Pt3AlPb2I2 in Imm2 | rev-vdW-DF2 | enthalpy of formation: -0.23 eV per atom
SnTi3S8 in P-4 | r2SCAN | electron effective mass m*: 1.54 m_e
bismuth scandate in R3c, -0.5% equibiaxial strain in (0001) | PBEsol | cell volume per atom: 13.4 Å³ per atom [lab value: unstrained BiScO3 (C2): volume 13.73 Å³/atom (diffraction)]
SnSi4C5 in P3m1 | PBE | low-frequency dielectric constant: 11.2
Ag2ThN2 in P-3, at 6 GPa | mBJ | reciprocal of the direction-averaged inverse hole effective mass: 1.252 m_e
CuAu-ordered InGaSb2 in P-4m2, ε_biax = -4.5% in the (110) plane, all other strains zero | PBE+D3 | calculated bandgap: 0.00 eV [lab value: unstrained Ga0.5In0.5Sb (alloy, F-43m): band gap 0.34 eV]
NiAl in Pnma | PBEsol | density of electronic states g(E) within roughly 0.2 eV on either side of the Fermi level: 0.368 states/eV per atom | temperature of fusion (T_fus): 1276 K [lab value: NiAl (Pm-3m): melting point 1955 K (differential thermal analysis)]
PdCd3 in Pm-3m | PBE | C44: 38.08 GPa | Hill-averaged Poisson ratio: 0.369 | polycrystalline longitudinal sound velocity: 3.448 km s⁻¹ | transverse wave speed c_T in a polycrystalline solid: 1.569 km s⁻¹ | Debye temperature from elastic constants: 197.0 K
ZnV2O6 in C2/m, +0.8% biaxial strain in the (100) plane | LDA (remark: doubtful: this method may have relaxed the cell to another structure than the given one) | calculated bandgap: 2.30 eV [lab value: ZnV2O6 (C2): optical gap 2.09 eV (from a Tauc plot for an indirect gap, at an unstated temperature, by diffuse reflectance, on a powder)]
Rb2Pd3Se4 in Fddd, +0.75% equibiaxial strain in (001) | MACE-MPA-0+D3(BJ) (machine-learned potential) | strain energy: 0.495 meV atom⁻¹ | mean in-plane stress (negative in compression): 0.399 GPa
Cd2HgCl6 in Immm | HSE06@PBE | calculated bandgap: 3.08 eV
Bi4Te3Se3, 2D sheet, biaxially strained in plane by +2.25% | RPBE | EA: 4.82 eV
GeBiSbTe4 in I-4m2, under an applied pressure of 1 GPa | PBE | cell volume per atom: 32.4 Å³ per atom
Rb2O6IBr in Cm, keeping the Cs2O6IBr lattice | PBEsol | lowest q = 0 optical phonon frequency ν_opt (minus sign if imaginary): 39.59 cm⁻¹ | ε_∞ (isotropic average): 3.080 | mean long-wavelength refractive index: 1.755
MnCoNi2 in Pmmm, -1.6% equibiaxial strain in (001) | PBEsol (remark: not the ground state; doubtful) | minimum distance from Ni to its nearest neighbors: 2.430 Å
NbIr in Pmma | r2SCAN | calculated bandgap: 0.00 eV [lab value: NbIr (phase not stated): band gap 0 eV (a metal, no gap)]
Co4PtGe in P-6m2 | r2SCAN | calculated bandgap: 0.00 eV
MgCdZn2S4 in P3m1, +3% axial strain along [0001] at fixed cross-section | PBE0@PBE | calculated lowest direct bandgap: 3.307 eV
PtPdSi2 in Pmn21, +1% axial strain along [100] at fixed cross-section | PBEsol | ⟨d_NN⟩: 2.425 Å | minimum distance from Pt to its nearest neighbors: 2.435 Å | distance from Pt to its farthest first-shell neighbor: 2.904 Å
MnNiP in P-62m | rev-vdW-DF2 | magnetic moment: 0.76 μB/atom
HfZrSe4 in P21/m | PBEsol | Voigt–Reuss–Hill shear modulus: 33.25 GPa | aggregate Young's modulus Y (VRH): 86.16 GPa | Hill-averaged Poisson ratio: 0.296 | polycrystalline longitudinal sound velocity: 3.977 km s⁻¹ | transverse wave speed c_T in a polycrystalline solid: 2.143 km s⁻¹
SnGeTi2O8 in P3, under an applied pressure of 3 GPa | r2SCAN | a: 5.240 Å | lattice constant c: 9.770 Å | density ρ: 2.967 g/cc | ⟨d_NN⟩: 1.777 Å | minimum distance from O to its nearest neighbors: 1.711 Å | distance from O to its farthest first-shell neighbor: 1.933 Å
MgZnSe2 in P3m1 | r2SCAN | lowest q = 0 optical phonon frequency ν_opt (minus sign if imaginary): 55.88 cm⁻¹
Fe4GeSi3 in R3, +3% equibiaxial strain in (0001) | PBE | cell volume per atom: 11.9 Å³ per atom
platinum silicide in P213 | SevenNet-0 (machine-learned potential) (remark: without LO-TO splitting) | highest-frequency Γ mode without LO–TO splitting: 260 cm⁻¹
Ga6TeS2Se3 in P321, -3.6% equibiaxial strain in (0001) | r2SCAN | calculated bandgap: 1.76 eV
CoNi2Cu3Sn2 in Pm, uniaxially strained by +1.5% along [100] | PW91 | density of electronic states g(E) within roughly 0.2 eV on either side of the Fermi level: 0.598 states/eV per atom
MgHgCl4, 2D sheet | SCAN | ionization energy: 8.02 eV
CuCrTiS4 in Imma, +1% equibiaxial strain in (100) | LDA | magnetic moment: 0.42 μB/atom
Pb2OF5 in C2/m | PBE (remark: doubtful; without LO-TO splitting) | highest-frequency Γ mode without LO–TO splitting: 585 cm⁻¹
nitratine (sodium nitrate) | PBE | calculated bandgap: 2.97 eV
MoCuCo2 in P4/mmm | SevenNet-0 (machine-learned potential) (remark: doubtful: it relaxed to a cell whose proportions differ from the given one's by over 8%) | enthalpy of formation: 0.09 eV per atom